First-principles data

1. γ-CuI: B3PW91 calculated E$_g$ 2.50 eV; vs experiment: band gap 2.95 eV